| Formula | Symmetry | Method | Remark | Result | measured |
|---|---|---|---|---|---|
| Ag1 Al4 Ga1 S8 | #111 | r2SCAN | - | elastic shear modulus 22 GPa; Young's modulus 57.2 GPa | - |
| Br8 Fe7 O18 Sb10 | #2 | r²SCAN+U+rVV10 | the magnetic order is undecided | net spin moment 0.28 μB per atom | - |
| Mg1 O10 V4 | #2 | r²SCAN+DMFT at 600 K | - | relative contribution of one type of magnetic ion to the states at the poorer band edge (DMFT) 64 % | - |
| Cu1 In2 P1 S2 | #119 | r2SCAN | - | elastic shear modulus 29 GPa; Young's modulus 76 GPa | - |
| Na2 Se1 | #194 | r2SCAN | - | elastic shear modulus 10 GPa; Young's modulus 27 GPa | - |
| As1 Cd1 P1 Si1 | #24 | r2SCAN | - | cell volume per atom 22.5 Å^3/atom | - |
| O6 V2 Zr1 | #8 | r²SCAN+U | - | heat of formation -2.86 eV atom⁻¹ | - |
| ZrZn | Pm-3m | r2SCAN | - | cell volume per atom 18.4 Å^3/atom | volume 18.56 Å³/atom (diffraction) |
| GaSbO4 | Cmmm | HSE06 | - | calculated minimum direct band gap 3.05 eV | - |
| TaOs3 | Pm-3m | r2SCAN | - | density ρ 20.94 g cm⁻³; energy relative to competing phases 45 meV atom⁻¹; cohesion energy 8.23 eV atom⁻¹; D(EF) 0.97 per eV per atom | - |
| Ca2(CO3)F2 | Pbcn | r2SCAN | - | cell volume per atom 11.7 Å^3/atom | volume 11.82 Å³/atom (diffraction) |
| Cu2BeSiTe4 | I-42m | r2SCAN | - | heat of formation -0.18 eV atom⁻¹ | - |